## ZnCrAlO4 (space group Imma)
PBE+U results
volume: 10.3 A^3/atom

## LaFe3B4O12 (space group R32), +1.5% biaxial strain in the (0001) plane
PBEsol+U results
remark: not the ground state
calculated band gap: 1.99 eV

## Al2Ga2P3As (space group Pm)
PET-OMAD-S (machine-learned potential) results
volume: 20.9 A^3/atom

## Ga3N2As (space group I-4m2), (100)-plane biaxial strain: -3%
AM05 results
volume: 14.0 A^3/atom

## BaSrTi2O6 (space group Amm2)
rSCAN results
remark: doubtful: it includes the strain energy of another functional's geometry
energy relative to the ordered Pmm2 structure: 5.031 meV/atom

## h-WO3 (space group P6/mmm), uniaxial strain ε = +1% along [11-20]
DFT-PBE results
calculated band gap: 0.61 eV
experimental value: WO3 (hexagonal, P6/mmm): band gap = 2.74 eV (nanostructure, UV-vis diffuse reflectance)

## CsCl-type ScCd
DFT-r2SCAN results
volume: 21.8 A^3/atom

## WVS3Se (space group P3m1), (0001)-plane biaxial strain: -0.8%
PBE+D3(BJ) results
average DOS within approximately ±0.2 eV of the Fermi level: 0.255 states/eV per atom
spin polarization P close to the Fermi level: -22.67 %
maximum local spin moment: 0.632 μB
strain energy: 1.781 meV/atom
mean in-plane stress σ∥ (positive = tensile): -2.044 GPa

## HfTiSi2 (space group Pmc2_1)
rev-vdW-DF2 results
remark: doubtful: it includes the strain energy of another functional's geometry
enthalpy of formation: -0.76 eV atom⁻¹

## cubic PbTiO3
optB88-vdW results
B0: 173 GPa
experimental value: PbTiO3 (P4mm): bulk modulus = 81.56 GPa

## SrMnPt (space group Imma)
DFT-PBEsol results
remark: not the ground state
volume: 19.6 A^3/atom

## LaAgOS (space group P3m1)
DFT-PBE results
calculated band gap: 0.35 eV

## TiS2 (space group P-3m1)
optB88-vdW results
remark: doubtful
average DOS within approximately ±0.2 eV of the Fermi level: 0.128 states/eV per atom

## V2WTa2C5 (space group R-3m)
WC results
average DOS within approximately ±0.2 eV of the Fermi level: 0.502 states/eV per atom

## Hf2Ta3WC6 (space group Cm), (001)-plane biaxial strain: +2%, cell clamped out of plane
DFT-PBEsol results
average DOS within approximately ±0.4 eV of the Fermi level: 0.320 states/eV per atom

## CdZnSe2 (space group P3m1)
PBE+D3(BJ) results
enthalpy of formation: -0.59 eV atom⁻¹

## Cs4ZrSnI12 (space group R-3m), (11-20)-plane biaxial strain: +0.75%
rev-vdW-DF2 results
remark: doubtful
directionally averaged hole effective mass (harmonic mean): 1.016 m_e

## SnGeSb4Te8, sheet
DFT-r2SCAN results
IP: 4.69 eV

## Cd2Zn3S4Se (space group R3m), at a pressure of 0.5 GPa
DFT-PBEsol results
me*: 0.13 m_e

## Ga2InN3 (space group P6_3mc)
DFT-PBE results
mass per unit volume: 6.234 g/cm3
mean NN distance: 1.993 Å
a-axis lattice constant: 3.334 Å
c-axis length: 16.40 Å
mean In-site bond distance (CN = 4): 2.131 Å

## Mn3PbSO8 (space group Fdd2)
PBE+U results
enthalpy of formation: -1.58 eV atom⁻¹

## GeSi2N4 (space group Pm), uniaxial strain ε = +1.5% along [100]
DFT-PBE results
volume: 11.3 A^3/atom

## Ag3PS4 (space group Pmn21)
SevenNet-l3i5+D3(BJ) (machine-learned potential) results
enthalpy of formation: -0.24 eV atom⁻¹

## orthorhombic NiGe (space group Pnma), -1% uniaxial strain along [010]
DFT-PBE results
volume: 13.7 A^3/atom
experimental value: unstrained NiGe (Pnma): volume = 13.40 Å³/atom (diffraction)

## PdCo3 (space group Cmmm)
EAM (force field) results
wavenumber of the lowest-lying optical phonon at the Brillouin zone centre (negative if imaginary): 94.82 cm⁻¹

## KLaSn2O6 (space group P4/mmm), (001)-plane biaxial strain: +1.5%
r2SCAN+D3(BJ) results
calculated band gap: 1.49 eV

## Sr2TiSnO6 (space group Pmm2), at a pressure of 7.5 GPa
DFT-PBEsol results
distance from Sn to its farthest first-shell neighbor: 2.024 Å
change in cell volume: -4.242 %

## La2Nb2O9 (space group C2/m)
PET-OMat-S (machine-learned potential) results
remark: without LO-TO splitting
highest optical phonon frequency at Γ: 822 cm⁻¹

## orthorhombic perovskite RbNbO3, (001)-plane biaxial strain: -4.5%
DFT-PBEsol results
distance from O to its farthest first-shell neighbor: 1.933 Å
out-of-plane strain normal to (001): 3.605 %

## WMo2Si6 (space group C222), (001)-plane biaxial strain: -3%
PET-MAD-S 1.6 (machine-learned potential) results
strain energy: 31.93 meV/atom
mean in-plane stress σ∥ (positive = tensile): -14.20 GPa

## chalcopyrite CuInS2 (space group I-42d), uniaxial strain ε = +1.5% along [110]
WC results
volume: 21.3 A^3/atom
experimental value: unstrained CuInS2 (I-42d): volume = 21.20 Å³/atom (diffraction)

## PtWSe4 (space group P3m1)
rev-vdW-DF2 results
calculated band gap: 0.00 eV